Computed values

At the PET-OMat-S (machine-learned potential) level, BaSrCu4 in P6/mmm shows a bulk modulus of 40 GPa.
At the HSEsol level, Cd1 Sc1 Y1 in I4mm shows a bulk modulus of 61 GPa.
According to SevenNet-0 (machine-learned potential), ZnAl4Si in I41/amd has a bulk modulus of 76 GPa.
According to PBEsol, As2 Ge2 Sc1 Zr1 in P4mm has a bulk modulus of 100 GPa.
At the PBEsol level, iron in Fm3̄m (at 2.5 GPa) (remark: doubtful) shows a bulk modulus of 332 GPa. Experiment gives Fe (alpha (bcc), Im-3m) at ambient pressure a bulk modulus of 164 GPa (powder, 298 K, X-ray diffraction in diamond anvil cell).
At the PET-OMat-S (machine-learned potential) level, C3 Hf2 Mo1 in P3̄m1 shows a bulk modulus of 268 GPa.
According to PET-MAD-S 1.6 (machine-learned potential), Pd5SnAs in P4/mmm has a bulk modulus of 138 GPa.
According to PBEsol, Be1 Rb1 Sb1 in P6̄m2 has a bulk modulus of 32 GPa.
At the HSE06 level, W3Ir5 in Amm2 shows a bulk modulus of 386 GPa.
According to PBEsol, C1 Hf2 Ru6 in Fm3̄m has a bulk modulus of 276 GPa.
At the PBEsol level, NbRuMo2 in F-43m shows a bulk modulus of 267 GPa.
At the MACE-MPA-0 (machine-learned potential) level, Cd1 Cu1 In1 Mg1 Se4 in Cm shows a bulk modulus of 43 GPa.
According to WC, Al1 As1 S1 Zn1 in R3m has a bulk modulus of 71 GPa.
At the MACE-MPA-0 (machine-learned potential) level, In1 Sc1 Se2 in P6₃/mmc shows a bulk modulus of 34 GPa.
According to PET-OMat-S (machine-learned potential), Au3 Rh2 in I4/mmm has a bulk modulus of 169 GPa.
At the HSE06 level, Ga1 Si2 Y2 in P4/mbm shows a bulk modulus of 76 GPa.
According to rVV10, Hf1 Se2 Te2 Ti1 in P3m1 has a bulk modulus of 32 GPa.
According to PET-OMat-S (machine-learned potential), TiTa2W3N6 in P3m1 has a bulk modulus of 325 GPa.
At the PET-MAD-S 1.6+D3(BJ) (machine-learned potential) level, Fr1 Hg1 Li1 S2 in I4̄m2 shows a bulk modulus of 28 GPa.
According to PBEsol, Cs2TeN2 in R-3m has a bulk modulus of 12 GPa.
At the PBEsol level, Ga2AlPBi2 in Imm2 shows a bulk modulus of 52 GPa.
According to PBEsol, S4 Se1 Te1 Zn6 in P3m1 has a bulk modulus of 69 GPa.
At the PBEsol level, In5 N2 P1 Sb2 in C2/m shows a bulk modulus of 73 GPa.
At the MACE-MPA-0 (machine-learned potential) level, Ag2 Pd1 Pt1 in P4/mmm shows a bulk modulus of 122 GPa.
At the MACE-MPA-0 (machine-learned potential) level, Ba1 Rb1 Sb1 in P6₃/mmc shows a bulk modulus of 25 GPa.
At the SOGGA level, Al1 Ir1 S1 in Pmn2₁ shows a bulk modulus of 161 GPa.
According to LDA, Br3 H2 I1 Sc2 in P3m1 has a bulk modulus of 38 GPa.
At the PBEsol level, sodium tetrathiotantalate in P4̄3m shows a bulk modulus of 9 GPa.
At the rev-vdW-DF2 level, YRu in Pm-3m shows a bulk modulus of 120 GPa.
At the HSE06 level, Ca1 In2 La4 N2 Sr1 in I4/mmm shows a bulk modulus of 63 GPa.
At the PET-OMat-S (machine-learned potential) level, Ga1 Ru1 Zr1 in Imma shows a bulk modulus of 148 GPa.
According to PBEsol, Ag1 Al4 Cu1 in P4/mmm has a bulk modulus of 97 GPa.